Simulation summary

crystal; symmetry; method; remark; result; experiment
Ti2PbN; R-3m; GGA-PBEsol; without LO-TO splitting; highest Γ-point phonon frequency 601 cm^-1; -
1T-tin diselenide; -; LDA; doubtful: it relaxed to a cell whose proportions differ from the given one's by over 8%; elastic Debye temperature θ_D 205.8 K; Debye temperature 180 K (1T, CdI2-type, powder, calorimetric, low-temperature heat capacity)